DFT results

MnFeNi6 in P4/mmm
functional: MACE-MPA-0 (machine-learned potential)
volume: 11.3 Å³ per atom

moncheite (platinum ditelluride)
functional: vdW-DF-cx
volume: 25.2 Å³ per atom
experiment: volume 24.43 Å³/atom (diffraction)